First-principles data

Task: estimate the PBE result for ZrCdCSe (space group P3m1).
Answer: energy of formation 0.03 eV/atom

Q: What does r2SCAN give for Sn₇Ge₃Si₆ (space group Pm) ((010) biaxial strain, ε = -1.5%)?
A: The volume is 26.2 Å³/atom.

Task: estimate the WC result for Ir2ZnB2 (space group I4/mmm) (-1.2% biaxial strain in the (001) plane).
Answer: energy relative to the unstrained cell 3.768 meV/atom

Q: What does r2SCAN give for a nanosheet of GaIn₃Se₃S (isotropic in-plane strain of -1.5%) (remark: without LO-TO splitting)?
A: The top optical phonon is 307 cm-1.

Q: What does PBE+D3(BJ) give for MoTiS₄ (space group P6̄m2)?
A: The volume is 17.8 Å³/atom.

Q: What does PBEsol give for BaMgTi2O6 (space group R3m)?
A: The lowest optical phonon at the zone centre (negative if imaginary) is -171.1 cm⁻¹.

Task: estimate the r²SCAN+D3(BJ) result for PbSrBr₄ (space group P4/nmm) (under an applied pressure of 4 GPa).
Answer: calculated smallest direct gap 2.884 eV

Task: estimate the WC result for SnGe₃Se₈ (space group P4̄).
Answer: mean electron mass 0.34 m_e

Q: What does LDA give for iron arsenide (space group P6₃/mmc) (remark: not the ground state; doubtful)?
A: The volume is 13.0 Å³/atom.
Experiment gives FeAs (Pnma) a volume of 13.82 Å³/atom (diffraction).

Task: estimate the PBE+D3(BJ) result for kesterite CZTSe (uniaxial ε_[001] = -4.5%, ε⊥ = 0).
Answer: calculated band gap 0.00 eV
Measurements on unstrained Cu2ZnSnSe4 (tetragonal, I-4) find a band gap of 1.0 eV.

Task: estimate the PBE result for SiGe (space group Cm) (shear strain of +2.25% between the [001] and [010] directions).
Answer: calculated band gap 0.39 eV
Experiment gives Si0.5Ge0.5 (alloy, amorphous) an optical gap of 1.43 eV (film, hydrogenated a-Si,Ge:H, about 50 at.% Ge, magnetron sputtered, Tauc plot).

Q: What does PBEsol give for TaNbSe5 (space group Amm2)?
A: The volume is 27.5 Å³/atom.